Computed values

compound	space group	system	functional	remark	result	expt.
3R-tantalum carbosulfide	-	-	rVV10	-	V/N 16.3 A^3/atom	-
W₂B₃	Imm2, orthorhombic	-	DFT-PBEsol	without LO-TO splitting	ω_max(Γ) 826 cm^-1	-
YIn₃	P6₃/mmc, hexagonal	-	DFT-PBEsol	-	V/N 23.9 A^3/atom	YIn3 (Pm-3m): volume = 24.33 Å³/atom (diffraction)
Cd₃STe₂	Imm2, orthorhombic	(001) plane strained biaxially by -2%	DFT-PBEsol	-	lowest zone-center optical phonon frequency (negative if imaginary) 28.69 cm^-1	-
K3NaAg2Te3	Amm2	-	SevenNet-l3i5 (machine-learned potential)	doubtful: the cell and its end members may not have kept one structure	energy of mixing ΔE_mix (reference states: KNaTe and KAgTe, both in space group P6̄2m) 6.179 meV atom⁻¹	-
MgPbP₂O₈	C2/m, monoclinic	-	DFT-PBEsol	-	V/N 12.0 A^3/atom	-
Pb2Ge2STe3	R3m	+1.2% biaxial strain in the (0001) plane	hybrid DFT (HSE06)	-	V/N 29.6 A^3/atom	-
CsKLiBi	R3m	-	hybrid DFT (HSE06)	-	calculated energy gap 0.35 eV	-
Sr₂Ir₃Rh	R3̄m, rhombohedral	-	vdW-DF-cx	-	DOS near E_F (about ±0.2 eV) 1.028 states/eV per atom	-
KHI₂	I4/mcm, tetragonal	(001) plane strained biaxially by +3%	PBEsol+D3(BJ)	-	V/N 31.5 A^3/atom	-
NaBeAs	P6̄m2, hexagonal	-	PET-OMat-S+D3(BJ) (machine-learned potential)	-	V/N 18.2 A^3/atom	NaBeAs (P63/mmc): volume = 18.85 Å³/atom (diffraction)
Y6WO12	R-3	-1.5% biaxial strain in the (11-20) plane	DFT-PBEsol	-	elastic strain energy 4.904 meV atom⁻¹; avg. in-plane stress (+ = tension) -4.019 GPa	-
TaMoRu₄Pt₂	I4/mmm, tetragonal	-	DFT-PBEsol	-	heat of formation -0.32 eV per atom	-
Pb₂Hg₂ZnS₅	I4̄m2, tetragonal	-	DFT (r2SCAN)	-	V/N 27.8 A^3/atom	-
ordered RbSbS₀.₅Te₁.₅	P1, triclinic	-	DFT-PBEsol	-	compression modulus 12 GPa	-
Mg3Te2Se	Immm	-	DFT-PBEsol	-	calculated energy gap 0.45 eV	-
MgHg₅S₅Se	Cm, monoclinic	-	DFT (r2SCAN)	-	ρ 6.738 g/cm³; mean nearest-neighbor separation 2.536 Å; a-axis lattice constant 18.22 Å; b 4.200 Å; c 8.391 Å; angle β between the conventional lattice vectors a and c 103.5 deg	-
MgNi2Ga	P4/mmm	on the lattice of MgPd2Ga	HISS	doubtful: it relaxed to a cell whose proportions differ from the given one's by over 8%	calculated energy gap 0.00 eV	-
Cu₃Sn	I4/mmm, tetragonal	using the Cu₃Ge cell parameters	vdW-DF-cx	-	calculated energy gap 0.00 eV	unstrained Cu3Sn (phase not stated): band gap = 0 eV (a metal, no gap)
Li6NBr3	P-3m1	on the lattice of Li6NCl3	hybrid DFT (HSE06)	-	calculated energy gap 3.12 eV	-
BeCdZn2Te4	R3m	-	DFT-PBEsol	doubtful	mean high-frequency relative permittivity 8.663; n_avg (long-wavelength limit, mean over directions) 2.943	-
rhombohedral lanthanum gallium oxide	R3̄c, rhombohedral	-	hybrid DFT (HSE06)	-	V/N 11.7 A^3/atom	volume = 11.91 Å³/atom (diffraction)
MgIn2Se4	P-42m	-	rSCAN	doubtful: it includes the strain energy of another functional's geometry	heat of formation -0.92 eV per atom	-
NiPt₃Al₈	Pm3̄m, cubic	-	DFT (r2SCAN)	-	V/N 16.6 A^3/atom	-
Ti5Sn	Cmmm	-	hybrid DFT (HSE06)	-	V/N 17.7 A^3/atom	-
MoZn₄	Im3̄m, cubic	-	PBEsol+DMFT	-	calculated energy gap 0.00 eV	-
ZrRuIrAl	Imm2, orthorhombic	-	DFT (r2SCAN)	-	V/N 15.5 A^3/atom	-
Ca2OsO6	P-3	-	SevenNet-l3i5+D3(BJ) (machine-learned potential)	-	lowest zone-center optical phonon frequency (negative if imaginary) 94.84 cm^-1	-
ordered In₀.₄Al₀.₆P₀.₂As₀.₈	I4̄m2, tetragonal	under an applied pressure of 6 GPa	optB88-vdW	-	calculated energy gap 1.26 eV	-
Y2Sc6O	Fm-3m	-	DFT (r2SCAN)	-	DOS near E_F (about ±0.2 eV) 1.601 states/eV per atom	-
Mg2AgGaSe4	I-42m	-	HISS	-	calculated energy gap 2.94 eV	-
CdGeBr₆	R3̄, rhombohedral	using the CdSiBr₆ cell parameters	hybrid DFT (HSE06)	-	calculated energy gap 1.62 eV	-